Ce4O4S3 (Pbam): theory against experiment

### Volume
| source | value | notes |
|---|---|---|
| expt. | 17.91 Å³/atom | diffraction |
| r²SCAN | 18.17 Å³/atom | calculated |